Computed values

wurtzite SiC, +1.6% [1-100] uniaxial strain by PET-OMat-S (machine-learned potential) -> volume 10.6 Å³/atom; vs lab value: unstrained SiC (P63mc): volume = 10.34 Å³/atom (diffraction)